Simulation summary

Calculations on the (111) surface of L12 PdCu3 (space group Pm-3m) (4.2 Å film) with MEAM (force field) yield a surface energy of 1.28 J/m2. With vdW-DF-cx, we obtain for SnGeSi (space group P3m1) a density of states within about 0.2 eV of the Fermi level of 0.041 states/eV per atom. Calculations on a (001)-oriented B1 InN surface (9.3 Å thick layer) with LDA (remark: doubtful) yield a work function of 4.57 eV. Calculations on the (100) surface of β-Ga2O3 (space group C2/m) (11.9 Å film) with PBE0@PBE yield an electron affinity of 4.07 eV. Experiment gives it an electron affinity of 4 eV (single crystal, (100) face, photoemission spectroscopy).